Simulation summary

compound & space group & case & lab value & method & result \\
\hline
hydrophilite (calcium chloride) & - & (010)-oriented surface, 6.5-Å-thick slab & - & DFT (PBE) & surface energy 0.23 J/m2 \\
Sn3SSe5 & P3m1 & - & Sn3SSe5 (alloy, P-3m1): optical gap 1.41 eV (300 K, piezoreflectance) & PBE+D3(BJ) & calculated widest gap near the Fermi level 0.484 eV; calculated gap between filled and empty levels 0.484 eV \\
Co$_2$Nb & Fd$\bar{3}$m & neutral niobium vacancy defect (VNb), Co-rich case, periodic cell with 24 atoms & - & DFT (PBEsol) & formation energy 1.90 eV \\
InN$_2$Tl & P3m1 & - & - & DFT (PBEsol) & lattice constant a 3.598 Å; lattice constant c 11.68 Å \\
As$_5$Au$_4$P & Cm & - & - & PET-OMat-S (machine-learned potential) & shear modulus (Hill average) 20.13 GPa; Young's modulus (Hill average) 54.62 GPa; highest zone-centre vibration of the computed cell 310.8 cm⁻¹; energy of mixing from Au2P3 and Au2As3 in the C2/m structure 32.39 meV/atom; Poisson's ratio (Hill average) 0.357; longitudinal speed of sound in a polycrystal 3.216 km/s \\
GaIn$_4$Sb$_5$ & Imm2 & - & - & PBE+D4 & formation energy -0.06 eV/atom \\
InAuS3 & Cc & - & - & PET-MAD-S 1.6 (machine-learned potential) & bulk modulus 24 GPa \\
sodium oxide (Na$_2$O) & Fm$\bar{3}$m & - & - & DFT (PBEsol) & mean electronic relative permittivity 3.240; long-wavelength refractive index (mean over directions) 1.800; birefringence (extraordinary less ordinary index) 0.000 \\